Compound	Symmetry	System	experimental value	Theory	Remark	Result
MgHfO₃ (magnesium hafnate)	P4mm, No. 99	on the lattice of MgTiO3	-	mBJ	-	electron band mass 0.50 m_0
Al₂O₃ (alumina)	Pna2₁, No. 33	+2% biaxial strain in the (001) plane, other dimensions held	-	rigid-ion Morse (force field)	-	strain energy 12.02 meV/atom; ⟨σ_∥⟩ (tension positive) 10.64 GPa
Zr₂TiSnS₈	P2/m, No. 10	-	-	LDA (VWN)	-	density of states within about 0.4 eV of the Fermi energy 0.153 states/eV per atom
GaAl₂As₃	Imm2, No. 44	-	-	GLLB-SC	-	hole conductivity effective mass (directional harmonic mean) 0.230 m_0
Ti₃Nb₃Al₂C₄	P3m1, No. 156	-	-	SevenNet-l3i5 (machine-learned potential)	-	enthalpy of formation -0.72 eV atom⁻¹
LiCrOS	P3m1	-	-	r2SCAN	not the ground state	largest local magnetic moment (spin contribution) 2.499 μB
AlB₄As₅	R3m, No. 160	-	-	PET-MAD-S 1.6 (machine-learned potential)	-	Hill-averaged shear modulus G_H 87.87 GPa; Young's modulus (Voigt–Reuss–Hill average) 207.7 GPa; second-order elastic constant C11 224.7 GPa; second-order elastic constant C12 39.41 GPa; second-order elastic constant C13 43.54 GPa; second-order elastic constant C33 282.9 GPa
MnZnTe₂	P4̄m2, No. 115	-	-	WC	doubtful: it includes the strain energy of another functional's geometry	enthalpy of formation -0.11 eV atom⁻¹
Al₂SbCl	P6̄m2, No. 187	-	-	LDA	-	density of states within about 0.2 eV of the Fermi energy 0.439 states/eV per atom
beta-gallium oxide	-	-	band gap = 4.6 eV (β)	MS2	-	calculated band gap 2.49 eV
KY₂CuS₄	Cmcm, No. 63	-	volume = 22.50 Å³/atom (diffraction)	PET-OMAD-S+D3(BJ) (machine-learned potential)	-	average volume per atom 21.0 Å³/atom
W₄S₃Se₅	P3m1, No. 156	P3m1 order with 10% unlike pairs	-	PBE+D3(BJ)	-	relative energy taking the P3m1 atomic ordering with 30% unlike-species pairs as zero 3.414 meV/atom